compound, space group, case, theory, remark, result, experiment
BiMn₂ScO₆, "R3, rhombohedral", ε_biax = -1.6% in the (0001) plane, GGA-PBE, doubtful, max. atomic spin moment ms 3.996 Bohr magnetons; strain energy per atom 5.652 meV atom⁻¹, -
LuEuGa₂, "Pbcm, orthorhombic", -, PBE+U, -, max. atomic spin moment ms 6.750 Bohr magnetons, -
K₃MoF₆, "Fm-3m, cubic", -, HSE06@PBE, -, max. atomic spin moment ms 2.454 Bohr magnetons, -
Ca₂Ni₉O₁₃, "C2/m, monoclinic", -, PBE+U, -, max. atomic spin moment ms 1.740 Bohr magnetons, -
sidorenkite (Na₃MnCPO₇), -, "+1.6% strain along [010], no Poisson relaxation", mBJ, -, max. atomic spin moment ms 4.596 Bohr magnetons, -
Mo₃ReS₈, "P-6m2, hexagonal", ε_biax = +1% in the (0001) plane, PBE+D3(BJ), doubtful, max. atomic spin moment ms 0.386 Bohr magnetons, -
KCr₃O₈, "C2/m, monoclinic", FM state, rSCAN, -, max. atomic spin moment ms 1.833 Bohr magnetons, -
orthorhombic YCrO₃, -, under +1.2% shear between [100] and [001], GGA-PBEsol, not the ground state, max. atomic spin moment ms 2.319 Bohr magnetons; strain energy per atom 0.571 meV atom⁻¹; τ_shear 1.424 GPa, "YCrO3 (Pnma): ordered moment = 2.45 μB (for Cr, at 12 K, by neutron diffraction, on a powder)"
CrMoCN, "R3m, rhombohedral", -, GGA-PBE, doubtful, max. atomic spin moment ms 1.325 Bohr magnetons, -
Fe₃AsO₇, "R3m, rhombohedral", AFM stacking of FM (0001) layers, PBE+U, -, max. atomic spin moment ms 4.082 Bohr magnetons, -
CsRb₂NiF₆, "R-3, rhombohedral", -, PBE+U, -, max. atomic spin moment ms 2.330 Bohr magnetons, -
TiBi₂FeO₆, "C2/m, monoclinic", -, GGA-PBEsol, doubtful, max. atomic spin moment ms 1.587 Bohr magnetons, -
Cu₂CoSnS₄, "Fmm2, orthorhombic", under uniaxial strain of +1% in the [001] direction, GGA-PBE, -, max. atomic spin moment ms 2.078 Bohr magnetons; strain energy per atom 0.313 meV atom⁻¹; stress along the uniaxial loading direction (positive for tension) 0.493 GPa, -
La₂ScTiO₆, "P4/mmm, tetragonal", at 4.5 GPa, GGA-PBE, doubtful, max. atomic spin moment ms 0.182 Bohr magnetons, -
K3Fe2F7, I4/mmm, -, PBE+U, -, max. atomic spin moment ms 3.770 Bohr magnetons, -
Sr2Mn2O5, Pbam, -1.5% biaxial strain in the (010) plane, GGA-PBEsol, not the ground state, max. atomic spin moment ms 3.429 Bohr magnetons; strain energy per atom 4.422 meV atom⁻¹; mean in-plane stress (negative in compression) -3.772 GPa, "unstrained Sr2Mn2O5 (Pbam): ordered moment = 3.44 μB (for Mn, 20 K, neutron powder diffraction)"